First-principles data

Crystal  Symmetry  Case  Method  Remark  Result  experimental value
Ni17V12O48  C2/m  -  r2SCAN+U  the magnetic order is undecided  largest atomic moment 1.68 μB; magnetisation 0.45 T; size of the spin polarisation at Fermi level 100 %; lead of parallel spins over the best other order 0.0 meV per magnetic atom  -
triclinic potassium lithium titanium oxide (KLi3TiO4)  P-1  -  r2SCAN+rVV10  -  bulk modulus 70 GPa  -
triclinic calcium silver cadmium telluride (Ca5Ag12CdTe12)  P-1  -  HSEsol  -  volume 26 Å³ per atom  -
orthorhombic TiLa2Te4Se  Pnma  -  r2SCAN+rVV10  -  volume 28 Å³ per atom  -
monoclinic sodium copper chloride (Na4CuCl5)  P21/m  -  r2SCANh  -  calculated least direct gap 4.49 eV; density 2.47 g/cm³; energy above competing phases 22 meV/atom  -
AlB2-type MgB2(10-13) surface  P6/mmm  -  GGA-PBEsol  -  surface energy 2.0 J/m²  -
filled skutterudite Fe4UP12  -  -  r²SCAN  -  net moment 0.1 μB per atom  saturation moment per atom = 0.112 μB (filled skutterudite, single crystal, 1.9 K, magnetisation reached at 3 T)
tetragonal cadmium beryllium telluride (CdBeTe2)  P-42c  -  r2SCAN+rVV10  -  volume 28 Å³ per atom  -
monoclinic strontium calcium nitride (Sr2Ca7N6)  Cm  -  r²SCAN  -  density 3.31 g/cm³; energy above competing phases 37 meV/atom; cohesive energy 3.99 eV/atom  -
tetragonal MgZr12Al3 intermetallic  P4/mmm  -  r²SCAN  -  volume 21 Å³ per atom  -
ZnI2  P3m1  -  HSE  -  calculated band gap 1.9 eV  ZnI2 (I41/acd): band gap = 4.75 eV
monoclinic sodium hafnium nitride (Na2Hf9N12)  C2/m  -  r²SCAN  -  density 10.10 g/cm³; energy above competing phases 61 meV/atom; cohesive energy 6.80 eV/atom; states at Fermi level 0.16 per eV per atom  -
rutile HfO2  P42/mnm  -  r2SCAN+U  -  energy of formation -3.9 eV per atom  HfO2 (hafnia): formation enthalpy = -1113 kJ/mol (298.15 K)
orthorhombic LaAu7Zn5 intermetallic  Imm2  -  r²SCAN  -  surface energy of the lowest termination of the easiest face 0.76 J/m²; work function of the lowest termination of the easiest face 4.61 eV  -
Na4Mg4CoBi3  C2/m  -  r²SCAN  -  net moment 0.0 μB per atom  -
orthorhombic Pa2CuAu3 intermetallic  Fmmm  neutral Cu vacancy defect (VCu)  GGA-PBEsol  -  change of the net moment by a vacancy 0.00 μB  -
tetragonal calcium tin selenide (CaSnSe2)  I41/amd  -  HSE  -  calculated band gap 0.9 eV  -
cubic nickel aluminum oxide (Ni2AlO4)  Fd-3m  (100) face  r²SCAN  -  surface energy 1.2 J/m²  -
rhombohedral indium hafnium zirconium sulfide (InHf2ZrS6)  R-3  -  r2SCAN+rVV10  -  net moment 0.0 μB per atom  -
triclinic ordered BeGe0.25Si0.75N2  P1  -  r²SCAN  -  net moment 0.0 μB per atom  -
zinc-blende ZnS  F-43m  -  HSE  -  calculated band gap 3.4 eV  band gap = 3.7 eV (295 K, optical transmission)
Cu2CdSiS4  Pc  -  r²SCAN  -  energy of formation -0.6 eV per atom  -
orthorhombic Zn8SbO9F3  Imm2  -  HSE  -  net moment 0.0 μB per atom  -
Sc5Ir2O12  C2/m  -  r²SCAN  the magnetic order is undecided  largest atomic moment 0.69 μB; magnetisation 0.16 T; size of the spin polarisation at Fermi level 100 %; lead of parallel spins over the best other order 0.0 meV per magnetic atom  -
rhombohedral ordered CaTe0.5S0.5  R-3m  -  QSGW  -  calculated band gap 3.5 eV  -
trigonal La4CaSi3O13  P-3  -  DD-RSH-CAM  -  calculated band gap by DD-RSH-CAM 7.97 eV  -
Sr6Mg2Sb2Te5  R-3m  (10-17) surface  r2SCAN+rVV10  -  surface energy 0.5 J/m²  -
hexagonal Sr3Hf4Zn10 intermetallic  P-6m2  -  r2SCAN+rVV10  -  mean surface energy of the equilibrium shape 0.79 J/m²; share of the equilibrium shape on its main form of face 62 %; flatness of the equilibrium shape 3.03; elongation of the equilibrium shape 1; sphericity of the equilibrium shape 0.74; formation energy of a 5 nm particle -0.077 eV per atom  -
cubic tantalum rhenium nitride (Ta3Re3N)  Fd-3m  (211) face  r²SCAN  -  surface energy 2.8 J/m²  -
orthorhombic TcZnO3F3  Pmn21  -  r2SCAN+rVV10  -  density 3.90 g/cm³; energy above competing phases 38 meV/atom; cohesive energy 4.39 eV/atom  -
NaY2BiS2  P-3m1  -  r²SCAN  -  net moment 0.0 μB per atom  -
tetragonal cesium palladium telluride (CsPd6Te2)  P4/mmm  (001) face  RPBE  relaxed again to an a axis 13% longer than its try's  adsorption energy of H by RPBE 0.03 eV  -